Simulation summary

At the GLLB-SC level, trigonal Sc<sub>2</sub>Ge<sub>2</sub>Te<sub>5</sub> (P-3m1) shows a hole effective mass m<sub>h</sub>* harmonically averaged over directions of 0.534 m_0.

At the PBE level, rhombohedral Zr<sub>2</sub>Hf<sub>2</sub>C<sub>3</sub>N (R-3m) (under biaxial strain of +1.6% in the (10-10) plane) shows an out-of-plane strain ε<sub>⊥</sub> for the (10-10) orientation of -0.775 %.

According to PBEsol, monoclinic ordered Mg<sub>0.5</sub>Zn<sub>0.5</sub>O (Cm) (-1.2% axial strain in the [010] direction) (remark: doubtful) has a hole effective mass m<sub>h</sub>* harmonically averaged over directions of 0.843 m_0.

At the LDA level, rhombohedral ordered LiTa<sub>0.5</sub>Nb<sub>0.5</sub>O<sub>3</sub> (R3) (under biaxial strain of +2.4% in the (0001) plane) shows a hole effective mass m<sub>h</sub>* harmonically averaged over directions of 2.159 m_0.

At the PBEsol level, W4MoN5 (P-6m2) (+0.8% biaxial strain in the (0001) plane) shows a cell length a of 2.869 Å, a c-axis lattice parameter of 14.26 Å, a calculated density of 14.72 g/cm^3, an average nearest-neighbour interatomic distance of 2.176 Å, a distance from tungsten to the closest atom in its first coordination shell of 2.152 Å and a maximum first-shell bond length around tungsten of 2.191 Å.

According to PBE, tetragonal Te<sub>3</sub>MoO<sub>12</sub> (P4/mmm) (remark: doubtful) has a DOS within ~0.4 eV of E<sub>F</sub> of 0.411 states/eV per atom.

At the BKS (force field) level, SiO2 (C2/c) (-3% uniaxial strain along [001]) shows a V/N of 13 A^3/atom. In experiments on unstrained SiO2 (C2/c), the volume is 17.22 Å³/atom (diffraction).

According to PBEsol, cubic Pd<sub>2</sub>TiLi (Fm-3m) has a computed band gap of 0.0 eV.

At the PBE level, orthorhombic MgCa<sub>2</sub>F<sub>6</sub> (Immm) shows a computed band gap of 6.9 eV.

According to HSE06@PBE, Ba2ZrPbO6 (Fm-3m) (-2% biaxial strain in the (111) plane) has a computed minimum direct band gap of 4.365 eV.

According to PET-MAD-S 1.6 (machine-learned potential), orthorhombic NbTa<sub>2</sub>HfN<sub>4</sub> (Cmmm) has a lowest zone-center optical phonon frequency (negative if imaginary) of -260.4 cm⁻¹.

According to r2SCAN, trigonal Cd<sub>5</sub>MgS<sub>6</sub> (P31m) has a cell length a of 7.170 Å, a c-axis lattice parameter of 6.725 Å, a calculated density of 4.319 g/cm^3, an average nearest-neighbour interatomic distance of 2.504 Å, a distance from magnesium to the closest atom in its first coordination shell of 2.446 Å and a maximum first-shell bond length around magnesium of 2.450 Å.